When InTi<sub>4</sub>Se<sub>8</sub> in F-43m is calculated with r2SCAN meta-GGA, the volume is 23.4 Å³/atom.

When LaNi<sub>3</sub>Cu<sub>2</sub> in P6/mmm is calculated with r2SCAN meta-GGA, the volume is 14.4 Å³/atom.

We ran r2SCAN meta-GGA on TcPt<sub>3</sub> in I4/mmm and found that its volume is 15.0 Å³/atom.

We ran r2SCAN+rVV10 on Sr8NiZn2 in C2/m and found that its volume is 43.1 Å³/atom.

We ran r2SCAN meta-GGA on LiPd<sub>2</sub>AgH<sub>2</sub> in Cmmm and found that its volume is 11.0 Å³/atom.

We ran r2SCAN meta-GGA on Au<sub>2</sub>ZrGe in P4/mmm and found that its volume is 18.4 Å³/atom.

Experimentally, Cu10Sn3 (P63/m) has a volume of 14.02 Å³/atom (diffraction). When ζ-Cu<sub>10</sub>Sn<sub>3</sub> in P6<sub>3</sub>/m is calculated with r2SCAN meta-GGA, the volume is 13.9 Å³/atom.

Experiment gives C6H8N2O2S2 (P21/c) a volume of 10.59 Å³/atom (298 K, diffraction). We ran r2SCAN+rVV10 on C<sub>6</sub>H<sub>8</sub>N<sub>2</sub>O<sub>2</sub>S<sub>2</sub> in P2<sub>1</sub>/c and found that its volume is 9.9 Å³/atom.